First-principles data

MnCs2I5Br in I4mm
functional: HSE03
atomic volume: 43 Å³/atom

Sc3As2S in Immm, at p = 20 GPa
functional: DFT-PBEsol
atomic volume: 16 Å³/atom

lanthanum fluoroselenide (LaSeF) in Cmcm
functional: DFT-r2SCAN
atomic volume: 27 Å³/atom

barium metasilicate (BaSiO3) in R-3m, -1.2% equibiaxial strain in (11-20)
functional: rigid-ion Morse (force field)
atomic volume: 12 Å³/atom

α-tin(II) sulfide, at p = 1 GPa
functional: PET-OMAD-S (machine-learned potential)
remark: doubtful: it relaxed to a cell whose proportions differ from the given one's by over 8%
atomic volume: 23 Å³/atom
lab value: SnS (Pnma) at ambient pressure: volume = 24.31 Å³/atom (diffraction)

Na2Li2STe in P4mm
functional: PBEsol+D3(BJ)
atomic volume: 21 Å³/atom

AlGa2In3P6 in Pmm2
functional: PET-OMat-S (machine-learned potential)
atomic volume: 24 Å³/atom

Al3InP2SbAs in Amm2, at p = 1.5 GPa
functional: SG4
atomic volume: 24 Å³/atom

TiSi3C4 in Pmm2
functional: AM05
atomic volume: 11 Å³/atom

HfNa2Rb2Te4 in C222
functional: DFT-r2SCAN
atomic volume: 43 Å³/atom

Sc4Te3 in R-3m
functional: DFT (LDA)
atomic volume: 24 Å³/atom

tungsten diphosphide (WP2) in Immm
functional: PET-OMat-S (machine-learned potential)
atomic volume: 15 Å³/atom
lab value: WP2 (Cmc21): volume = 14.64 Å³/atom (diffraction)